First-principles data

crystal & symmetry & case & expt. & method & result \\
\hline
D03 FeCo$_3$ & - & - & - & DFT-r2SCAN & mass per unit volume 8.64 g cm⁻³; ΔE vs. competing phases 29 meV per atom; cohesive energy per atom 4.79 eV/atom; N(E$_F$) 0.89 per eV per atom \\
Cr$_2$GeS$_4$ & Ima2, orthorhombic & - & - & DFT-r2SCAN & atomic volume 19 Å³/atom \\
AgNb$_3$Te$_6$ & P$\bar{6}$2m, hexagonal & no spin & - & r2SCAN+rVV10 & atomic volume 28 Å³/atom \\
K$_2$Zr(BO$_3$)$_2$ & R$\bar{3}$m, rhombohedral & - & - & DFT-r2SCAN & magnetic moment 0.0 μ_B/atom \\
BaRu$_2$O$_6$ & P6$_3$/mcm, hexagonal & - & - & DFT-r2SCAN & magnetic moment 0.0 μ_B/atom \\
CuZr$_6$N$_3$ & R$\bar{3}$m, rhombohedral & no spin & - & rev-vdW-DF2 & mass per unit volume 6.84 g cm⁻³; N(E$_F$) 0.81 per eV per atom \\
BaPt(CN)$_4$ & P4/mmm, tetragonal & - & - & DFT-r2SCAN & mass per unit volume 3.39 g cm⁻³; ΔE vs. competing phases 106 meV per atom; cohesive energy per atom 6.01 eV/atom \\
CsCoO$_2$ & C2, monoclinic & - & CsCoO2 (Cmce): ordered moment 2.628 μB (for Co, 300 K, neutron powder diffraction) & r2SCAN+U & maximum local magnetic moment 2.70 Bohr magnetons; saturation magnetization 0.00 T; energy change from FM to the most stable non-FM ordering -263 meV per magnetic atom \\